Calculated properties

SiCO₄ in C222₁ by DFT-LDA → volume per atom 9.7 A^3/atom
CsRbO₂Cl in Cm by GGA-PBEsol → volume per atom 28.4 A^3/atom
SnWS2Se2 in P-6m2 by DFT-LDA → volume per atom 20.4 A^3/atom
NaAgCdGeSe4 in I-4, +0.5% uniaxial strain along [100] by r²SCAN → volume per atom 27.5 A^3/atom
ZrMoSe₃Te in P3m1, ε_biax = +1% in the (0001) plane by r2SCAN+rVV10 → volume per atom 24.4 A^3/atom
Ca₂CdZnSe₄ in R3m by DFT-LDA → volume per atom 28.6 A^3/atom
Sn₄GeSi₃ in R3m by GFN1-xTB (tight binding) → volume per atom 27.8 A^3/atom
alpha-Sn in Fd-3m by GFN1-xTB (tight binding) → volume per atom 34.4 A^3/atom; vs expt.: volume = 34.19 Å³/atom (diffraction)